Simulation summary

Experiment gives BiSCl (Pnma) a band gap of 1.89 eV (experimental value quoted from Springer Materials). When demicheleite-(Cl) (BiSCl) (Pnma) is calculated with hybrid DFT (HSE06), the calculated E_gap is 2.5 eV.

In the lab, SnS (α, orthorhombic) shows a smallest direct gap of 1.3 eV. When tin(II) sulfide (I41/amd, no. 141) is calculated with hybrid DFT (HSE06), the calculated lowest direct bandgap is 1.46 eV.